{"compound": "Mg3Zn2Se2Te3", "space_group": "Imm2", "method": "HSE12s", "computed electronic band gap [eV]": 2.66}
{"compound": "Nb2Pt", "space_group": "I4/mcm", "method": "AM05", "lowest Γ-point phonon frequency excluding acoustic modes (imaginary reported as negative) [cm^-1]": 88.72}
{"compound": "Zn2Hg2SeTe3", "space_group": "P3m1", "system": "under biaxial strain of -1.6% in the (10-10) plane", "method": "r2SCAN", "c-axis length [Å]": 14.32, "crystal density [g/cm^3]": 6.867, "mean nearest-neighbour distance [Å]": 2.642, "shortest center-to-vertex distance in the Zn coordination polyhedron [Å]": 2.626, "longest Zn bond length in the first coordination shell [Å]": 2.684, "out-of-plane strain ε⊥ for the (10-10) orientation [%]": 1.589}
{"compound": "Mo2Co3Cu", "space_group": "P-6m2", "method": "PBEsol", "remark": "doubtful", "Debye temperature from elastic constants [K]": 406.9}
{"compound": "Gd3ScN", "space_group": "Pm-3m", "method": "r2SCAN", "lowest Γ-point phonon frequency excluding acoustic modes (imaginary reported as negative) [cm^-1]": 94.63}
{"compound": "Cs2Ag2HfSe2S2", "space_group": "C2", "method": "r2SCAN", "cell volume per atom [A^3/atom]": 30.9}
{"compound": "ZnAlPSe", "space_group": "R3m", "method": "r2SCAN", "directionally averaged hole effective mass (harmonic mean) [mₑ]": 0.336}
{"compound": "ScMoN3", "space_group": "Ama2", "method": "PET-MAD-S 1.6 (machine-learned potential)", "remark": "without LO-TO splitting", "highest phonon wavenumber at q = 0 (without LO–TO splitting) [cm^-1]": 917}
{"compound": "Ca2CuAuN", "space_group": "P4/mmm", "method": "PBEsol", "elastic modulus C33 [GPa]": 201.6, "elastic modulus C44 [GPa]": 36.21, "isotropically averaged Drude plasma energy [eV]": 4.368, "Drude plasma frequency for light polarized along c [eV]": 5.719, "(ρλ)_avg over directions [10⁻¹⁶ Ω m²]": 15.32, "(ρλ)_ab [10⁻¹⁶ Ω m²]": 22.26}
{"compound": "ordered Mg0.5Cd0.5O", "space_group": "R3m", "system": "at a pressure of 8 GPa", "method": "MACE-MPA-0 (machine-learned potential)", "cell volume per atom [A^3/atom]": 13.5}
{"compound": "PdCu4", "space_group": "I4/m", "method": "HSE06", "cell volume per atom [A^3/atom]": 12.6, "expt.": "PdCu4 (P42/m): volume = 12.44 Å³/atom (diffraction)"}
{"compound": "AgCuPS4", "space_group": "I-4", "system": "(001) biaxial strain, ε∥ = -4.5%, ε⊥ = 0", "method": "r2SCAN", "mean nearest-neighbour distance [Å]": 2.124, "shortest center-to-vertex distance in the Ag coordination polyhedron [Å]": 2.455, "longest Ag bond length in the first coordination shell [Å]": 2.455}